First-principles data

1. Fe<sub>2</sub>Li<sub>3</sub>O<sub>5</sub> (C2/c, monoclinic): r2SCAN+U mass per unit volume 4.15 g/cm^3, decomposition energy (negative if stable) 30 meV/atom
2. alpha-diboron trioxide (P3<sub>1</sub>21, trigonal): diffusion Monte Carlo on cohesion (with LDA's fixed nodes, against r2SCAN) cohesive energy correction ΔE<sub>coh</sub> from diffusion quantum Monte Carlo 0.01 eV per atom
3. LaSr<sub>2</sub>O<sub>3</sub> (P6<sub>3</sub>/mmc, hexagonal): DFT-r2SCAN largest local moment 0.25 Bohr magnetons, saturation magnetic polarisation J<sub>s</sub> 0.00 T, E(lowest non-FM order) − E(FM) -8 meV per magnetic atom
4. FeMnO<sub>3</sub>(0001) (R3, rhombohedral): DFT-r2SCAN surface energy 0.96 J/m^2
5. RhAcO<sub>3</sub> (Pm-3m, cubic): DFT-r2SCAN G-modulus 87 GPa, modulus of elasticity in tension 228 GPa
6. ordered LaSb<sub>0.8</sub>P<sub>0.2</sub> (C2/m, monoclinic): r2SCAN+rVV10 heat of formation -1.55 eV per atom
7. MgGeBi<sub>2</sub> (P3m1, trigonal): r2SCAN+rVV10 heat of formation -0.02 eV per atom
8. RuZr<sub>2</sub>O<sub>6</sub> (Pca2<sub>1</sub>, orthorhombic): DFT-r2SCAN mass per unit volume 6.26 g/cm^3, E<sub>coh</sub> per atom 6.69 eV per atom
9. 2H-barium manganese trioxide (P6<sub>3</sub>/mmc, hexagonal): DFT-r2SCAN (remark: not an altermagnet) spin polarisation of the current along its most favourable direction 0.00 %, max. AM spin splitting 0.00 eV, average altermagnetic (AM) splitting of opposite-spin bands 0.000 eV
10. Ru<sub>4</sub>Cr (R-3m, rhombohedral): DFT-r2SCAN mass per unit volume 11.23 g/cm^3, decomposition energy (negative if stable) 66 meV/atom, E<sub>coh</sub> per atom 5.67 eV per atom, density of states at the Fermi energy 0.78 per eV per atom
11. NbBO<sub>4</sub> (I4<sub>1</sub>/a, tetragonal): DFT-r2SCAN bulk modulus 297 GPa
12. NiBe2 (P-3m1): DFT-PBEsol mass per unit volume 5.03 g/cm^3, decomposition energy (negative if stable) 39 meV/atom, density of states at the Fermi energy 0.29 per eV per atom
13. PdS2O7 (I4/m), (110) surface: r2SCAN+rVV10 surface energy 0.40 J/m^2
14. NiGaSbS4 (P2/m): r2SCAN+rVV10 magnetic moment per atom 0.00 μB per atom
15. Ag2IrWO6 (P-1): DFT-r2SCAN mass per unit volume 8.01 g/cm^3, decomposition energy (negative if stable) 71 meV/atom, E<sub>coh</sub> per atom 4.99 eV per atom, density of states at the Fermi energy 0.16 per eV per atom
16. Pb<sub>4</sub>Fe<sub>3</sub>ScO<sub>16</sub>B<sub>4</sub> (P-1, triclinic): r2SCAN+U+rVV10 magnetic moment per atom 0.18 μB per atom
17. Nb<sub>2</sub>TaMnS<sub>6</sub> (Cmcm, orthorhombic): r2SCAN+rVV10 heat of formation -1.29 eV per atom
18. FeAgKF<sub>6</sub> (I-4, tetragonal): r2SCAN+U G-modulus 21 GPa, modulus of elasticity in tension 55 GPa
19. Ru<sub>3</sub>LuB<sub>2</sub> (P6/mmm, hexagonal): DFT-r2SCAN G-modulus 114 GPa, modulus of elasticity in tension 295 GPa
20. Mn<sub>2</sub>WB<sub>4</sub> (Immm, orthorhombic): DFT-r2SCAN (remark: with spin-orbit coupling) decomposition energy (negative if stable) 43 meV/atom
21. InAu<sub>2</sub>Sc(110) (Fm-3m, cubic): DFT-r2SCAN work function φ 4.23 eV
22. SnSiSe<sub>3</sub>(010) (Ibam, orthorhombic): r2SCAN+rVV10 surface energy 0.15 J/m^2
23. Y<sub>2</sub>Ti<sub>2</sub>O<sub>7</sub> (yttrium dititanate) (C2/m, monoclinic): DFT-r2SCAN bulk modulus 128 GPa; vs measured: Y2Ti2O7 (Fd-3m): bulk modulus 204 GPa (high-pressure X-ray diffraction)
24. MoV<sub>2</sub>O<sub>5</sub> (C2/c, monoclinic): r2SCAN+U heat of formation -2.31 eV per atom
25. ordered In<sub>0.5</sub>Ga<sub>1.5</sub>O<sub>3</sub> (C2/c, monoclinic): DFT-r2SCAN magnetic moment per atom 0.00 μB per atom
26. Ru<sub>3</sub>U<sub>2</sub>NiMg<sub>3</sub>SbO<sub>20</sub> (Cmm2, orthorhombic): DFT-r2SCAN (remark: the magnetic order is undecided) magnetic moment per atom 0.03 μB per atom
27. Ag<sub>4</sub>TeO<sub>5</sub> (I-4m2, tetragonal): DFT-r2SCAN bulk modulus 80 GPa
28. ZnTa (Imma, orthorhombic): DFT-r2SCAN magnetic moment per atom 0.00 μB per atom
29. PdFeKF<sub>6</sub> (I4/mmm, tetragonal): r2SCAN+U magnetic moment per atom 0.00 μB per atom
30. β-Sn<sub>5</sub>Ti<sub>6</sub>: DFT-r2SCAN G-modulus 63 GPa, modulus of elasticity in tension 158 GPa
31. Mo2P (Fm-3m): DFT-r2SCAN mass per unit volume 7.91 g/cm^3, E<sub>coh</sub> per atom 4.83 eV per atom, density of states at the Fermi energy 1.23 per eV per atom
32. CoSbF<sub>6</sub> (P4/mmm, tetragonal): r2SCAN+U+rVV10 magnetic moment per atom 0.00 μB per atom